Calculated properties

| compound | space group | system | theory | result | experimental value |
|---|---|---|---|---|---|
| In4PAs2Sb | Pm | -0.75% biaxial strain in the (001) plane | PBEsol | total energy per atom referenced to zero strain 1.214 meV/atom; average of the two in-plane principal stresses (tension taken as positive) -0.864 GPa | - |
| palmierite-type Ba3Nb2O8 | R-3m | +3% uniaxial strain along [1-100] | r²SCAN | atomic volume 18 Å^3/atom | unstrained Ba3Nb2O8 (R-3m): volume = 17.29 Å³/atom (diffraction) |
| Pd2NiAg2Cu7 | Pmm2 | - | LDA | atomic volume 12 Å^3/atom | - |
| AlInSc2N4 | Pmmm, no. 47 | - | PBEsol | polycrystalline transverse sound velocity 5.138 km/s; elastic Debye temperature θD 764.2 K | - |
| Pt3PO4F3 | R3, no. 146 | - | MACE-MPA-0 (machine-learned potential) | wavenumber of the lowest-lying optical phonon at the Brillouin zone centre (negative if imaginary) 46.22 cm⁻¹ | - |
| InAl5N5P | P3m1 | - | MACE-MPA-0 (machine-learned potential) | atomic volume 13 Å^3/atom | - |
| Cd2HgF6 | Immm | - | PBEsol | a-axis length 3.850 Å; length of lattice vector b 5.453 Å; unit-cell edge length c 11.55 Å; D_calc 7.388 g/cm^3; mean nearest-neighbour distance 2.342 Å | - |
| Nb2Zr2HfN5 | R3m, no. 160 | - | PET-MAD-S 1.6 (machine-learned potential) | wavenumber of the lowest-lying optical phonon at the Brillouin zone centre (negative if imaginary) 84.60 cm⁻¹ | - |
| SnMoS4 | Cm | +0.8% uniaxial strain along [010] | PBE+D3(BJ) | density of states within about 0.2 eV of the Fermi energy 0.321 states/eV per atom; total energy per atom referenced to zero strain 0.390 meV/atom; longitudinal stress in uniaxial tension (+) or compression (−) 0.973 GPa | - |
| SnS | - | 2D sheet, +0.8% uniaxial strain along a shortest lattice vector | HSE06 | computed lowest direct band-gap energy E_dir 1.881 eV | - |
| NaInSe2 | R-3m | +1.2% uniaxial strain along [1-100] | PBEsol | atomic volume 24 Å^3/atom | unstrained NaInSe2 (R-3m): volume = 23.79 Å³/atom (diffraction) |
| CoIrRuTa | Pmmm, no. 47 | - | PBEsol | density of states within about 0.2 eV of the Fermi energy 0.847 states/eV per atom; mean carrier speed at the Fermi energy 3.942 10⁵ m/s | - |
| GeSi3O8 | P2/m | -2.4% uniaxial strain along [100] | PET-OMat-S (machine-learned potential) | atomic volume 8 Å^3/atom | - |
| AuRuGe2 | Pmn2_1, no. 31 | - | PET-OMat-S (machine-learned potential) | atomic volume 17 Å^3/atom | - |
| HgZnCd4Te6 | Pm, no. 6 | +1.5% uniaxial strain along [010] | HSE06@PBE | computed VBM–CBM gap 1.1 eV | - |
| rock salt VN | - | - | LDA | density of states within about 0.2 eV of the Fermi energy 0.774 states/eV per atom; mean carrier speed at the Fermi energy 4.563 10⁵ m/s | - |